DFT results

When Ta3Ni (Pm-3n) is calculated with MACE-MPA-0 (machine-learned potential), the G_VRH is 84.75 GPa, the aggregate Young's modulus Y (VRH) is 218.5 GPa, the stiffness matrix element C11 is 327.3 GPa, the stiffness matrix element C12 is 95.35 GPa, the stiffness matrix element C44 is 68.57 GPa and the ν (Hill average) is 0.289.
When monoclinic C3BrN (P21/m, No. 11) (in the unit cell of C3ClN) is calculated with rVV10 (remark: doubtful: it relaxed to a cell whose proportions differ from the given one's by over 8%), the calculated energy gap is 3.03 eV.
We ran GW (G₀W₀@HSE06) on Ba2ScAsO6 (Fm-3m) and found that its calculated energy gap is 5.64 eV.
We ran r2SCAN on MgZr2Sn (P4/mmm) and found that its length of lattice vector a is 4.387 Å, its c is 4.519 Å, its density ρ is 6.216 g/cm3 and its mean distance to the closest neighbouring atom is 3.102 Å.
We ran MACE-MPA-0+D3(BJ) (machine-learned potential) on hexagonal IrRbTe2 (P63/mmc, No. 194) and found that its G_VRH is 24.53 GPa, its aggregate Young's modulus Y (VRH) is 63.40 GPa, its stiffness matrix element C11 is 96.24 GPa, its stiffness matrix element C12 is 40.88 GPa, its stiffness matrix element C13 is 31.70 GPa and its stiffness matrix element C33 is 66.76 GPa.
We ran SevenNet-l3i5 (machine-learned potential) on tetragonal ZnRhPtTa (I-4m2, No. 119) and found that its bulk modulus B0 is 203 GPa.
When cubic Pt3Co (Pm-3m, No. 221) is calculated with v2-sregTM, the magnetic moment is 0.77 Bohr magnetons per atom. As measured, it has a saturation moment per atom of 0.61 μB.
We ran HSE06 on rhombohedral ordered CdSe0.6Te0.4 (R3m, No. 160) (uniaxial strain ∥ [0001]: +1.5%, transverse dimensions constant) and found that its calculated energy gap is 0.92 eV. Experimentally, CdSe0.6Te0.4 (hexagonal, P63mc) has a band gap of 1.55 eV (film, optical absorption).
We ran HSE06 on tetragonal CuPdSr2N (P4/mmm, No. 123) (remark: doubtful) and found that its calculated energy gap is 0.42 eV.
We ran PET-MAD-S 1.6 (machine-learned potential) on tetragonal CuRuTa (I4mm, No. 107) and found that its bulk modulus B0 is 198 GPa.
We ran LDA on orthorhombic VNb2B4 (Immm, No. 71) (remark: doubtful: it includes the strain energy of another functional's geometry) and found that its ΔHf is -0.77 eV per atom.
We ran WC on trigonal Bi2BaO6 (P-31m, No. 162) (remark: doubtful: it includes the strain energy of another functional's geometry) and found that its ΔHf is -1.41 eV per atom.
When orthorhombic ordered CdSe0.5Te0.5 (Pmmn, No. 59) is calculated with HSE06, the calculated energy gap is 0.00 eV.
When tetragonal Ga3InBa (I-4m2, No. 119) is calculated with r2SCAN, the volume is 24.2 Å^3/atom.
When rhombohedral Cu5Ge (R32, No. 155) is calculated with r²SCAN-L, the volume is 12.4 Å^3/atom.
When cubic GaFe2Zr (Fm-3m, No. 225) (in the unit cell of TiFe2Ga) is calculated with PBEsol, the calculated energy gap is 0.00 eV.
We ran MS1 on orthorhombic W2Zr2C3 (Imm2, No. 44) (in the unit cell of Ti2W2C3) and found that its near-Fermi-level density of states (DOS, window half-width ≈ 0.2 eV) is 0.355 states/eV per atom.
We ran PET-OMat-S (machine-learned potential) on orthorhombic NbHfSi (Ima2, No. 46) and found that its volume is 17.5 Å^3/atom.
We ran WC on tetragonal Co2LaGe2 (I4/mmm, No. 139) (in the unit cell of LaAu2Ge2) and found that its magnetic moment is 0.32 Bohr magnetons per atom.
When SrCaMgTeO6 (Cm) is calculated with SevenNet-0+D3(BJ) (machine-learned potential), the Debye temperature derived from elastic moduli is 475.9 K.
We ran vdW-DF on SrMg2AsSb (P3m1) and found that its ΔHf is -0.96 eV per atom.
We ran rev-vdW-DF2 on In4AlAs4Sb (R3m) and found that its volume is 29.7 Å^3/atom.
When tetragonal ZrGeO4 (I41md, No. 109) is calculated with MACE-MPA-0 (machine-learned potential), the G_VRH is 82.54 GPa, the aggregate Young's modulus Y (VRH) is 214.6 GPa, the stiffness matrix element C11 is 331.7 GPa, the stiffness matrix element C12 is 32.89 GPa, the stiffness matrix element C13 is 132.8 GPa and the stiffness matrix element C33 is 392.5 GPa.
When Sc2ZnCdSn2 (Amm2) is calculated with r2SCAN, the volume is 21.2 Å^3/atom.